First-principles data

Q: What does rev-vdW-DF2 give for UB4 in No. 127?
A: The spin magnetic moment of U is 0.00 μ_B.

Task: estimate the optB86b-vdW result for hexagonal CrH.
Answer: cell volume per atom 7 Å³/atom

When Zr2Ni (I4/mcm) is measured, the C33 is 144.8 GPa (single crystal, 293 K), the C44 is 23.99 GPa (single crystal, 293 K) and the C66 is 9.66 GPa (single crystal, 293 K).
Task: estimate the BLYP result for CuAl2-type Zr2Ni.
Answer: C33 138 GPa, C44 18.3 GPa and C66 2.6 GPa

Experimentally, SiP (Cmc21) has a = 3.526, b = 20.563, c = 13.666 Å (single crystal, 293 K, single-crystal X-ray diffraction, on the paper's own axes).
Q: What does LAK give for orthorhombic SiP in No. 36?
A: The length of lattice vector a is 3.544 Å, the b lattice parameter is 20.694 Å and the c is 14.404 Å.

When ZrCo (Pm-3m) is measured, a = 3.197 Å (B2).
Q: What does r2SCAN+rVV10 give for CsCl-type ZrCo?
A: The length of lattice vector a is 3.198 Å.

Task: estimate the AM05 result for FePS3 in No. 12 (remark: it relaxed far from the starting structure; the same as without the splitting, since it is a metal in AM05).
Answer: maximum phonon frequency at Γ with the non-analytical term correction 559 cm⁻¹

In experiments on EuTiO3 (I4/mcm), the saturation moment per atom is 1.386 μB (powder, in a saturating field, 1.3 K, saturation magnetisation above 1.4 T).
Task: estimate the RPBE result for cubic EuTiO3 (remark: in its own antiferromagnetic order).
Answer: net magnetic moment μ 0.0 Bohr magnetons per atom

In the lab, BiSBr (Pnma) shows a formation enthalpy of -168.2 kJ/mol (powder, 298 K, decomposition pressure measurements).
Q: What does PBEsol give for demicheleite-(Br) (BiSBr) in Pnma?
A: The E_form is -0.6 eV atom⁻¹.